Calculated properties

PET-MAD-S 1.6 (machine-learned potential) gives Al5C3N [P6_3mc, no. 186] a cell volume per atom of 11.3 Å³ per atom. In experiments on it, the volume is 11.22 Å³/atom (diffraction).
r2SCAN+rVV10 predicts that O8SiSn6 [F-43m, no. 216] has a formation energy of -1.72 eV/atom.
r2SCAN meta-GGA predicts that CsAlSi [P-6m2] has a formation energy of -0.07 eV/atom.
LAK gives GaKSe2 [I-42d, no. 122] a cell volume per atom of 29.7 Å³ per atom.
DFT (PBEsol) gives RbMgAgTe2 [I-4m2] a G_Hill of 10.90 GPa, an isotropic Young's modulus in the Voigt–Reuss–Hill (VRH) scheme of 28.25 GPa, a second-order elastic constant C11 of 53.31 GPa, a second-order elastic constant C12 of 9.06 GPa and a second-order elastic constant C13 of 12.65 GPa.
DFT (PBEsol) predicts that NaLa2InTe4 [P2/m] (remark: doubtful) has an average high-frequency dielectric constant of 9.607 and a long-wavelength refractive index n_∞ averaged over polarisation directions of 3.100.
r2SCAN meta-GGA gives thallium(I) orthoborate [P6_3/m, no. 176] a cell volume per atom of 20.1 Å³ per atom. Measurements on it find a volume of 20.09 Å³/atom (diffraction).
r2SCAN meta-GGA gives Al2InN4Sc [P-4m2, no. 115] (biaxial ε_∥ = -2.4%, (100) plane) a cell volume per atom of 12.2 Å³ per atom.
DFT (PBEsol) gives CaInVF6 [P312] (-2.25% uniaxial strain along [0001]) (remark: doubtful: the cell isn't fully relaxed) a maximum local spin moment of 1.607 Bohr magnetons, an energy relative to the unstrained structure of 0.799 meV atom⁻¹ and a longitudinal stress in uniaxial tension (+) or compression (−) of -0.556 GPa.
r2SCAN meta-GGA predicts that InPtZr6 [Pm-3, no. 200] has a cell volume per atom of 21.2 Å³ per atom.
MN12-L predicts that FeRuScZr [F-43m, no. 216] (biaxial ε_∥ = -1.5%, (001) plane) has a computed bandgap energy of 0.00 eV.
SevenNet-l3i5 (machine-learned potential) predicts that Li6OTe2 [Fm-3m, no. 225] has a formation energy of -1.22 eV/atom.
M06-SX predicts that B2NP [I-42d, no. 122] has a computed bandgap energy of 3.39 eV.
HSE06 hybrid DFT gives CuPN2 [I-42d] a cell volume per atom of 9.6 Å³ per atom.
rVV10 gives Mo2S6Sn [P-3m1, no. 164] (remark: without LO-TO splitting) an ω_max(Γ) of 374 cm^-1.
MACE-MPA-0 (machine-learned potential) predicts that CdZn2STe2 [I-4m2] (+1.5% uniaxial strain along [001]) has a cell volume per atom of 28.6 Å³ per atom.